DFT results

Task: estimate the GGA-PBEsol result for GaScAl2N4 [I-4m2].
Answer: volume 9.4 Å³/atom

Task: estimate the LDA result for 2H-TaS2 (under biaxial strain of +1% in the (0001) plane).
Answer: volume 18.2 Å³/atom
Experimentally, unstrained TaS2 (P63/mmc) has a volume of 19.18 Å³/atom (diffraction).

Task: estimate the r²SCAN result for PbCd3S4 [Cm].
Answer: volume 27.0 Å³/atom

Q: What does PET-OMat-S (machine-learned potential) give for Cu6GaSb [Pmm2]?
A: The volume is 13.7 Å³/atom.

Q: What does r²SCAN give for ZnSiP2 [Pna21] (-0.75% uniaxial strain along [100])?
A: The volume is 18.8 Å³/atom.

Task: estimate the GGA-PBEsol result for Gd2InO2 [I4/mmm].
Answer: volume 20.6 Å³/atom

Task: estimate the r²SCAN result for CsRbCu4Cl4I2 [Pm].
Answer: volume 28.0 Å³/atom

Task: estimate the GGA-PBEsol result for InGaS3 [P6_3/mmc].
Answer: volume 20.9 Å³/atom

Q: What does GGA-PBEsol give for La3YIn4 [P4/mmm] (+4.5% uniaxial strain along [100])?
A: The volume is 28.5 Å³/atom.

Q: What does EAM (force field) give for Pt2Ni [C2/m]?
A: The volume is 13.5 Å³/atom.

Q: What does HSE give for tetragonal InTe [I4/mcm] (under biaxial strain of -2.4% in the (100) plane)?
A: The volume is 32.1 Å³/atom.
When unstrained InTe (Fm-3m) is measured, the volume is 29.22 Å³/atom (diffraction).

Q: What does GGA-PBEsol give for Hf4Ru3Co [Pmmm]?
A: The volume is 16.1 Å³/atom.

Q: What does GGA-PBEsol give for Ti3VCN [Amm2]?
A: The volume is 11.9 Å³/atom.

Q: What does HSE give for InBiSb2O8 [I-4]?
A: The volume is 12.6 Å³/atom.

Task: estimate the MACE-MPA-0 (machine-learned potential) result for Ba3CaCo2O8 [P-3m1] (remark: not the ground state).
Answer: volume 16.8 Å³/atom

Q: What does r²SCAN give for Hf3Zr3CoBi2 [P-62m] (under biaxial strain of -0.5% in the (0001) plane)?
A: The volume is 21.5 Å³/atom.